BaLiP in P-62m was studied in DFT-PBEsol, where its calculated largest spacing between adjacent energy levels near the Fermi level equals 0.706 eV and its calculated energy of the lowest unoccupied state relative to the highest occupied state equals 0.706 eV. A neutral sulfur vacancy in cubic HfBaS3 (cell size N_atoms = 40) was studied in DFT-PBE, where its calculated largest spacing between adjacent energy levels near the Fermi level equals 0.893 eV and its calculated energy of the lowest unoccupied state relative to the highest occupied state equals 0.000 eV. Within SCAN, a neutral calcium self-interstitial in ZnCa2N2 in I4/mmm (cell size N_atoms = 25) is found to have a calculated largest spacing between adjacent energy levels near the Fermi level of 0.535 eV and a calculated energy of the lowest unoccupied state relative to the highest occupied state of 0.535 eV. When ZnCa2N2 (I4/mmm) is measured, the optical gap is 1.6 eV (roughly, an indirect gap, at 300 K, by diffuse reflectance, on a polycrystal). Within DFT (LDA), germanium replacing phosphorus (site 3 of 3) in Ga3P3H2 in R3m (substituted fraction x = 1/12) (remark: doubtful: the moment doesn't fit the electron count, so bands are partly filled on this k-mesh) is found to have a calculated largest spacing between adjacent energy levels near the Fermi level of 1.084 eV and a calculated energy of the lowest unoccupied state relative to the highest occupied state of 0.000 eV. Within DFT-r2SCAN, Ge3Si4 in P1 is found to have a calculated largest spacing between adjacent energy levels near the Fermi level of 0.729 eV and a calculated energy of the lowest unoccupied state relative to the highest occupied state of 0.729 eV. Within DFT-HSE06, AlB2P3 in Cmc2_1 is found to have a calculated largest spacing between adjacent energy levels near the Fermi level of 1.797 eV and a calculated energy of the lowest unoccupied state relative to the highest occupied state of 1.797 eV. Sc4O3Se2S in C2 was studied in DFT-r2SCAN, where its calculated largest spacing between adjacent energy levels near the Fermi level equals 1.158 eV and its calculated energy of the lowest unoccupied state relative to the highest occupied state equals 1.158 eV. Phosphorus replacing silicon (next to 2 Ge and 2 Si) in SiGe in I-4m2 (substituted fraction x = 1/15) was studied in DFT-PBEsol, where its calculated largest spacing between adjacent energy levels near the Fermi level equals 0.349 eV and its calculated energy of the lowest unoccupied state relative to the highest occupied state equals 0.000 eV. In the lab, Si0.5Ge0.5 (alloy, amorphous) shows an optical gap of 1.45 eV (film, hydrogenated a-Si,Ge:H, about 50 at.% Ge, glow discharge, Tauc plot).